TaFeSi (Pnma)
functional: r2SCAN with spin-orbit coupling in second variation
orbital moment of the most magnetic atom in r2SCAN: 0.116 μB

BaAuGaO4 (Pnna)
functional: DFT-r2SCAN
calculated least direct gap: 1.67 eV

Na2Mg6(CO3)7 (P-3)
functional: DFT-HSE06
calculated least direct gap: 7.16 eV
density: 2.93 g/cm³
energy above competing phases: 11 meV/atom

HfNiAs2 (P6_3/mmc)
functional: r2SCAN+rVV10
density: 9.65 g/cm³
energy above competing phases: 26 meV/atom
cohesive energy: 5.17 eV/atom
states at Fermi level: 0.32 per eV per atom

Co2ZnSi (Fm-3m), (110) facet
functional: DFT-r2SCAN
surface energy: 1.8 J/m²

bixbyite-type Tm2S3, start: r²SCAN
functional: GW (G₀W₀@r2SCAN)
remark: 4f levels left out
calculated band gap: 3.9 eV
experiment: Tm2S3 (cubic): band gap 2.43 eV

As2S5 (Fdd2)
functional: the RPA on formation and cohesion (on r2SCAN's orbitals)
cohesive energy by the RPA: 2.84 eV per atom
formation energy by the RPA: -0.08 eV per atom
experiment: As2S5 (amorphous): formation enthalpy -146 kJ/mol (298.15 K)

Cu2HgRuSe4 (P21)
functional: r2SCAN+rVV10
density: 7.98 g/cm³
energy above competing phases: 56 meV/atom
cohesive energy: 3.58 eV/atom
states at Fermi level: 0.08 per eV per atom

In2WO3 (P-1)
functional: the learned potential PET-MAD, at its own relaxed structure and not DFT's
volume in a learned potential, at its own relaxed structure: 16.12 Å³ per atom
formation energy in a learned potential, at its own relaxed structures: -1.542 eV per atom
energy above rivals in a learned potential, at its own relaxed structures: 33 meV per atom

CuFe5N4 (P1)
functional: DFT-r2SCAN
volume: 11 Å³ per atom

LaYH4 (P4/mmm)
functional: DFT-r2SCAN
net magnetic moment: 0.0 μB per atom

YFe3 (R-3m), (01-12) facet
functional: DFT-r2SCAN
surface energy: 1.7 J/m²

NbFeGe (P-62m)
functional: DFT-r2SCAN
bulk modulus: 173 GPa

Cu2Ti2O5 (P-1)
functional: DFT-r2SCAN
density: 4.71 g/cm³
energy above competing phases: 68 meV/atom
cohesive energy: 5.81 eV/atom

CaCdO2 (P4/mmm)
functional: GW (G₀W₀@HSE06)
calculated band gap: 2.4 eV
experiment: Cd0.5Ca0.5O (alloy, Fm-3m): optical gap 2.83 eV

B24C3O2 (Cm)
functional: diffusion Monte Carlo on cohesion (with LDA's fixed nodes)
cohesive energy by diffusion Monte Carlo: 6.40 eV per atom

NaV4O8 (C2/m)
functional: r2SCAN+U
remark: the magnetic order is undecided
largest atomic moment: 1.17 μB
magnetisation: 0.42 T
size of the spin polarisation at Fermi level: 100 %
lead of parallel spins over the best other order: 2 meV per magnetic atom

Sr2YMn2FeO9 (P-3c1)
functional: r2SCAN+U
density: 5.70 g/cm³
energy above competing phases: 16 meV/atom

MnF4 (Cmce)
functional: r2SCAN+U
shear modulus: 22 GPa
Young's modulus: 54 GPa

Cu4VO4 (Pban)
functional: r2SCAN+U
largest atomic moment: 0.89 μB
magnetisation: 0.00 T
lead of parallel spins over the best other order: -7 meV per magnetic atom

Cr2UO6 (P4_2/mnm)
functional: r2SCAN+U
calculated least direct gap: 1.12 eV

Hf4PtSi5 (P42/nmc)
functional: DFT-r2SCAN
volume: 17 Å³ per atom

Gd3In5O12 (P-6m2)
functional: DFT-HSE06
calculated least direct gap: 2.45 eV

NiHf2O5 (P-1)
functional: r2SCAN+U
calculated least direct gap: 3.75 eV

BaCuZnF7 (P21/m)
functional: DFT-r2SCAN
formation energy: -2.8 eV per atom

Y6CN2 (C2/m)
functional: r2SCAN+rVV10
volume: 22 Å³ per atom

KFeB3As (I4/mmm), double counting: fixed, bands: r2scan, kelvin: 600
functional: r2SCAN+DMFT at 600 K with a fixed double counting
magnetic ions' share of the states at the poorer edge of the gap by DMFT, taken as 0 if there is no gap or a wide band sets it: 0.00 %

V3Fe5Zn2 (Pmma)
functional: DFT-r2SCAN
largest atomic moment: 2.75 μB
magnetisation: 0.00 T
size of the spin polarisation at Fermi level: 0.00 %

Y2RuO5(O2) (P-1)
functional: r2SCAN+rVV10
volume: 12 Å³ per atom

D022-TiGa3, non-spin-polarized
functional: DFT-r2SCAN
density: 6.91 g/cm³
cohesive energy: 3.70 eV/atom
states at Fermi level: 0.328 per eV per atom

MgPdC (P1)
functional: DFT-r2SCAN
net magnetic moment: 0.0 μB per atom

CaBi2SiO6 (P4_2/mcm)
functional: DFT-r2SCAN
net magnetic moment: 0.0 μB per atom